Within Boltzmann equation in PET-MAD, on a structure that the potential relaxed and DFT didn't, Tl6TeO12 (R-3) (temperature: 300) (remark: without scattering by electrons) is found to have a lattice thermal conductivity κ_b at 300 K from BTE calculations with an ML potential of 2.84 W m-1 K-1 and a phonon thermal conductivity along the c axis at 300 K from the BTE with an ML potential of 2.72 W m-1 K-1.
Tl2Pd5Se6 (P42/mnm) (temperature: 300) was studied in Boltzmann equation in PET-MAD, on a structure that the potential relaxed and DFT didn't (remark: without scattering by electrons; metallic, and in good metals electrons carry most of the heat; the lattice part leaves out scattering by electrons, so may be too high), where its lattice thermal conductivity κ_b at 300 K from BTE calculations with an ML potential equals 1.06 W m-1 K-1 and its phonon thermal conductivity along the c axis at 300 K from the BTE with an ML potential equals 1.05 W m-1 K-1.
InGeTe (#166) (temperature: 300) was studied in Boltzmann equation in PET-MAD, on a structure that the potential relaxed and DFT didn't (remark: without scattering by electrons), where its lattice thermal conductivity κ_b at 300 K from BTE calculations with an ML potential equals 12.58 W m-1 K-1 and its phonon thermal conductivity along the c axis at 300 K from the BTE with an ML potential equals 1.00 W m-1 K-1.
Within Boltzmann equation in PET-MAD, on a structure that the potential relaxed and DFT didn't, indium monoantimonide-I (temperature: 300) (remark: without scattering by electrons) is found to have a lattice thermal conductivity κ_b at 300 K from BTE calculations with an ML potential of 16.33 W m-1 K-1 and a phonon thermal conductivity along the c axis at 300 K from the BTE with an ML potential of 16.33 W m-1 K-1. Experiment gives InSb (F-43m) a thermal conductivity of 16.5 W/(m K) (300 K).
Within Boltzmann equation in PET-OMat, on a structure that the potential relaxed and DFT didn't, the magnesium nickel oxide MgNiO2 (#166) (temperature: 300) (remark: without scattering by spins) is found to have a lattice thermal conductivity κ_b at 300 K from BTE calculations with an ML potential of 21.20 W m-1 K-1 and a phonon thermal conductivity along the c axis at 300 K from the BTE with an ML potential of 17.40 W m-1 K-1.